Compound & Space group & Method & Result & experiment \\
\hline
TiRu6Ga5 & Cmmm & r2SCAN & shear modulus 106 GPa; elastic modulus 275 GPa; negative ratio of transverse to axial strain 0.30; density ρ 10.2 g cm⁻³; modulus of hydrostatic compression 228 GPa; universal anisotropy index (5G_V/G$_{R}$ + K$_{V}$/K$_{R}$ − 6) 0.12 & - \\
Na6TiI8 & R-3m & HSE06 & calculated smallest direct gap 2.88 eV; calculated band gap with SOC 2.77 eV & - \\
Ti$_{4}$TaIn$_{3}$ & I4/mmm & r2SCAN & perceptual lightness L* 80; a* 1; b* coordinate in CIELAB colour space 8; chroma C* 8 & - \\
BaCu$_{2}$InSe$_{4}$ & I$\bar{4}$2m & r²SCAN+rVV10 & real part of the dielectric function at 633 nm 8.2; imaginary relative permittivity (2nk) at 633 nm 4.5 & - \\
C8H4N8Tl2 & C2/c & r²SCAN+rVV10 & average volume per atom 12.0 Å3/atom & volume 12.35 Å³/atom (100 K, diffraction) \\
BiAlPd$_{2}$Hf$_{2}$ & I$\bar{4}$2d & r²SCAN shifted to the HSE06 gap & calculated onset–gap separation (E$_{onset}$ − E$_{gap}$) 0.47 eV; photon energy at which the direct absorption coefficient reaches 10 μm⁻¹ 1.48 eV; α$_{dir}$(589 nm) 42 per μm; limiting efficiency of a 0.5-micrometre-thick solar cell based on the direct absorption spectrum 12.2 % & - \\
BaHf$_{2}$CuAs$_{4}$ & Cmcm & r2SCAN & reflectivity (450 nm) 44 %; reflectivity (550 nm) 47 %; reflectivity (633 nm) 44 %; reflectivity (650 nm) 45 % & - \\
Hf$_{3}$Co$_{2}$ & Immm & r2SCAN & average interband ε₂ between 800 and 2500 nm 43 & - \\
Pm$_{2}$TeS$_{2}$ & P$\bar{3}$m1 & r²SCAN+rVV10 & mean Bader charge on promethium atoms 1.91 e; mean Bader charge on tellurium atoms -1.26 e; mean Bader charge on sulfur atoms -1.28 e & - \\
IrSiS & P21 & r2SCAN & conduction-band effective mass 5° off the bc-plane normal 1.0 m₀; electron mass 5° off the c-axis 2.6 m₀; electron mass parallel to the b-axis 3.6 m₀ & - \\
Tl2TcClF5 & I4mm & r2SCAN & Néel temperature 4.2 K; magnetic transition temperature from mean-field theory (MFT) 5.7 K; Θ$_{CW}$ -7.8 K; magnon bandwidth 1.2 meV; maximum spin-wave velocity 0.73 km s⁻¹; smallest spin wave velocity 0.48 km s⁻¹ & - \\
KFeGaF$_{6}$ & C2/c & r²SCAN+U shifted to the HSE06 gap & photon energy at which the direct absorption coefficient reaches 1 μm⁻¹ 7.24 eV; calculated onset–gap separation (E$_{onset}$ − E$_{gap}$) 3.55 eV; photon energy at which the direct absorption coefficient reaches 10 μm⁻¹ 8.18 eV; α$_{dir}$(589 nm) 0.00 per μm; limiting efficiency of a 0.5-micrometre-thick solar cell based on the direct absorption spectrum 0.0 % & - \\
NaTiF$_{4}$ & Pbcn & r²SCAN+U & formation enthalpy -3.50 eV/atom & - \\
hexagonal Nd(OH)$_{3}$ & - & r²SCAN shifted to the HSE06 gap & n(E ⊥ c) at 589 nm 1.75; refractive index for 589 nm light polarised parallel to the c-axis 1.78 & - \\
C$_{12}$H$_{8}$N$_{2}$NaO$_{8}$P & P$\bar{1}$ & r²SCAN+rVV10 & in-plane conduction-band effective mass 9.6 m₀; electron effective mass m$_{n}$* (density of states) 8.9 m₀; N$_{C}$ (300 K) 6.6e+20 per cm³; ΔE to next CB 0.00 eV; hole eff. mass 32 m₀; in-plane hole effective mass 23 m₀ & - \\
Ni$_{2}$Fe$_{3}$Sb(PO$_{4}$)$_{6}$ & R3 & r²SCAN+U shifted to the HSE06 gap & photon energy at which the direct absorption coefficient reaches 1 μm⁻¹ 4.16 eV; calculated onset–gap separation (E$_{onset}$ − E$_{gap}$) 0.03 eV; photon energy at which the direct absorption coefficient reaches 10 μm⁻¹ 4.42 eV; α$_{dir}$(589 nm) 0.00 per μm; limiting efficiency of a 0.5-micrometre-thick solar cell based on the direct absorption spectrum 0.0 % & - \\